Simulation summary

Crystal & Space group & Case & Method & Remark & Result & experiment \\
\hline
rhombohedral Ba$_{2}$BiTaO$_{6}$ & - & $\mathrm{Vac_{Ba}}^{0}$, 40-atom host supercell & r2SCAN & - & computed largest energy gap near the Fermi level 3.200 eV; computed HOMO-LUMO gap 0.000 eV & Ba2BiTaO6 (R-3): band gap 3.2 eV (film, 40 nm, optical absorption) \\
InGaNSb & P3m1 & - & MACE-MPA-0 (machine-learned potential) & without LO-TO splitting & top zone-centre optical mode 457 cm-1 & - \\
orthorhombic IrSi(0 0 1) surface & - & d$_{slab}$ = 12.5 Å & PBE & - & electron work function 4.85 eV & IrSi (Pnma): work function 5.08 eV (photoemission in UHV) \\
Co$_{2}$ZrSi$_{2}$ & Fmmm & - & PBEsol & - & D(E) averaged from about 0.4 eV below to about 0.4 eV above E$_{F}$ 0.566 states/eV per atom; maximum zone-centre vibrational frequency of the computational cell 514.4 cm-1 & - \\